- Zr2Ni2Au (P4/mbm): PET-OMat-S (machine-learned potential) C44 63.65 GPa, maximum zone-centre vibrational frequency of the computational cell 253.7 cm-1, Poisson's ratio from the Hill-averaged bulk and shear moduli 0.334, longitudinal wave velocity of the polycrystalline aggregate 4.692 km s⁻¹, transverse acoustic velocity vT in polycrystalline form 2.341 km s⁻¹, Debye temperature from elastic wave velocities 307.1 K
- MnCo4Te6 (R-3, rhombohedral): PET-OMat-S (machine-learned potential) (remark: not the ground state) C44 41.53 GPa, maximum zone-centre vibrational frequency of the computational cell 213.4 cm-1, mixing enthalpy with respect to R-3 Co5Te6 and R-3 Mn5Te6 22.12 meV per atom, Poisson's ratio from the Hill-averaged bulk and shear moduli 0.302, longitudinal wave velocity of the polycrystalline aggregate 3.928 km s⁻¹, transverse acoustic velocity vT in polycrystalline form 2.091 km s⁻¹
- BaPdAg2In4 (R-3m, rhombohedral): PBEsol C44 22.75 GPa, Poisson's ratio from the Hill-averaged bulk and shear moduli 0.345, longitudinal wave velocity of the polycrystalline aggregate 3.224 km s⁻¹, transverse acoustic velocity vT in polycrystalline form 1.569 km s⁻¹, Debye temperature from elastic wave velocities 182.6 K
- Ca3Sn (P63/mmc, hexagonal): PET-MAD-S 1.6 (machine-learned potential) C44 22.31 GPa, Poisson's ratio from the Hill-averaged bulk and shear moduli 0.221, longitudinal wave velocity of the polycrystalline aggregate 4.251 km s⁻¹, transverse acoustic velocity vT in polycrystalline form 2.543 km s⁻¹, Debye temperature from elastic wave velocities 266.2 K
- YTi2Ni9 (R-3m, rhombohedral): SevenNet-l3i5 (machine-learned potential) C44 59.38 GPa, maximum zone-centre vibrational frequency of the computational cell 362.4 cm-1, Poisson's ratio from the Hill-averaged bulk and shear moduli 0.333, longitudinal wave velocity of the polycrystalline aggregate 5.930 km s⁻¹, transverse acoustic velocity vT in polycrystalline form 2.968 km s⁻¹, Debye temperature from elastic wave velocities 422.9 K
- CsRb2Ag3As2 (R-3m, rhombohedral): HSE06 C44 11.71 GPa, Poisson's ratio from the Hill-averaged bulk and shear moduli 0.302, longitudinal wave velocity of the polycrystalline aggregate 2.578 km s⁻¹, transverse acoustic velocity vT in polycrystalline form 1.372 km s⁻¹, Debye temperature from elastic wave velocities 143.9 K
- Ta4AlB10 (P6/mmm): PET-MAD-S 1.6 (machine-learned potential) C44 98.75 GPa, Poisson's ratio from the Hill-averaged bulk and shear moduli 0.242
- Ba3Ca3As2P4 (P-62m, hexagonal): PET-OMat-S+D3(BJ) (machine-learned potential) C44 29.85 GPa, Poisson's ratio from the Hill-averaged bulk and shear moduli 0.279
- YPd2Sn (P63/mmc, hexagonal): PET-MAD-S 1.6 (machine-learned potential) C44 39.29 GPa, Poisson's ratio from the Hill-averaged bulk and shear moduli 0.322, longitudinal wave velocity of the polycrystalline aggregate 4.319 km s⁻¹, transverse acoustic velocity vT in polycrystalline form 2.215 km s⁻¹, Debye temperature from elastic wave velocities 271.3 K; vs experiment: YPd2Sn (cubic L21 Heusler, Fm-3m): Debye temperature = 210 K (ceramic, calorimetric, relaxation calorimetry)
- Cd4AsSe2I (I-4, tetragonal): PET-OMat-S (machine-learned potential) C44 16.58 GPa, Poisson's ratio from the Hill-averaged bulk and shear moduli 0.343, longitudinal wave velocity of the polycrystalline aggregate 3.213 km s⁻¹, transverse acoustic velocity vT in polycrystalline form 1.572 km s⁻¹, Debye temperature from elastic wave velocities 164.9 K
- Pd2CuIn4 (R-3m, rhombohedral): SevenNet-l3i5 (machine-learned potential) C44 13.35 GPa, Poisson's ratio from the Hill-averaged bulk and shear moduli 0.433
- Fe7Pt6Pd (P4/mmm, tetragonal): MACE-MPA-0 (machine-learned potential) C44 102.4 GPa, Poisson's ratio from the Hill-averaged bulk and shear moduli 0.313
- Pd2NiAu (P4/mmm, tetragonal): EAM (force field) C44 64.76 GPa, Poisson's ratio from the Hill-averaged bulk and shear moduli 0.386, longitudinal wave velocity of the polycrystalline aggregate 4.071 km s⁻¹, transverse acoustic velocity vT in polycrystalline form 1.751 km s⁻¹, Debye temperature from elastic wave velocities 241.3 K
- CoNiCu4 (P3m1, trigonal): PET-OMat-S (machine-learned potential) C44 49.88 GPa, Poisson's ratio from the Hill-averaged bulk and shear moduli 0.330, longitudinal wave velocity of the polycrystalline aggregate 5.171 km s⁻¹, transverse acoustic velocity vT in polycrystalline form 2.606 km s⁻¹, Debye temperature from elastic wave velocities 386.0 K
- Co4Pd4PtNi4 (I4/m, tetragonal): PET-OMat-S (machine-learned potential) C44 105.2 GPa, maximum zone-centre vibrational frequency of the computational cell 250.9 cm-1, mixing enthalpy with respect to I4/m Co4Pt5Ni4 and I4/m Co4Pd5Ni4 11.33 meV per atom, Poisson's ratio from the Hill-averaged bulk and shear moduli 0.315, longitudinal wave velocity of the polycrystalline aggregate 4.948 km s⁻¹, transverse acoustic velocity vT in polycrystalline form 2.570 km s⁻¹
- Sc4AgIn2Ga (R-3m, rhombohedral): PET-OMAD-S (machine-learned potential) C44 19.53 GPa, Poisson's ratio from the Hill-averaged bulk and shear moduli 0.380, longitudinal wave velocity of the polycrystalline aggregate 4.125 km s⁻¹, transverse acoustic velocity vT in polycrystalline form 1.814 km s⁻¹, Debye temperature from elastic wave velocities 223.8 K
- K4InBr5 (I4/m, tetragonal): PET-OMAD-S (machine-learned potential) C44 4.17 GPa, Poisson's ratio from the Hill-averaged bulk and shear moduli 0.298, longitudinal wave velocity of the polycrystalline aggregate 2.838 km s⁻¹, transverse acoustic velocity vT in polycrystalline form 1.523 km s⁻¹, Debye temperature from elastic wave velocities 154.9 K
- Zr3Ti4N7 (R-3m, rhombohedral): MACE-MPA-0 (machine-learned potential) C44 156.4 GPa, Poisson's ratio from the Hill-averaged bulk and shear moduli 0.274
- KFeS3 (R-3m, rhombohedral): PET-OMat-S (machine-learned potential) C44 4.52 GPa, maximum zone-centre vibrational frequency of the computational cell 384.5 cm-1, Poisson's ratio from the Hill-averaged bulk and shear moduli 0.387, longitudinal wave velocity of the polycrystalline aggregate 3.737 km s⁻¹, transverse acoustic velocity vT in polycrystalline form 1.607 km s⁻¹, Debye temperature from elastic wave velocities 191.3 K
- MgTi3O6 (R-3, rhombohedral): PBEsol C44 65.85 GPa, Poisson's ratio from the Hill-averaged bulk and shear moduli 0.273, longitudinal wave velocity of the polycrystalline aggregate 8.023 km s⁻¹, transverse acoustic velocity vT in polycrystalline form 4.487 km s⁻¹, Debye temperature from elastic wave velocities 676.3 K
- Ag2BiO4 (I41/a): SevenNet-0 (machine-learned potential) C44 32.91 GPa, maximum zone-centre vibrational frequency of the computational cell 500.5 cm-1, Poisson's ratio from the Hill-averaged bulk and shear moduli 0.335, longitudinal wave velocity of the polycrystalline aggregate 4.156 km s⁻¹, transverse acoustic velocity vT in polycrystalline form 2.070 km s⁻¹, Debye temperature from elastic wave velocities 289.8 K
- CaRu4Ge6 (I-42m): PBEsol C44 76.63 GPa, Poisson's ratio from the Hill-averaged bulk and shear moduli 0.308, longitudinal wave velocity of the polycrystalline aggregate 5.505 km s⁻¹, transverse acoustic velocity vT in polycrystalline form 2.901 km s⁻¹, Debye temperature from elastic wave velocities 373.7 K
- Mg4Rh2SnGe (P-6m2, hexagonal): PET-OMat-S (machine-learned potential) C44 38.97 GPa, Poisson's ratio from the Hill-averaged bulk and shear moduli 0.296, longitudinal wave velocity of the polycrystalline aggregate 5.033 km s⁻¹, transverse acoustic velocity vT in polycrystalline form 2.707 km s⁻¹, Debye temperature from elastic wave velocities 339.5 K
- TiNbRu2 (P4/mmm, tetragonal): PET-OMAD-S (machine-learned potential) C44 77.62 GPa, Poisson's ratio from the Hill-averaged bulk and shear moduli 0.349, longitudinal wave velocity of the polycrystalline aggregate 5.795 km s⁻¹, transverse acoustic velocity vT in polycrystalline form 2.789 km s⁻¹, Debye temperature from elastic wave velocities 380.4 K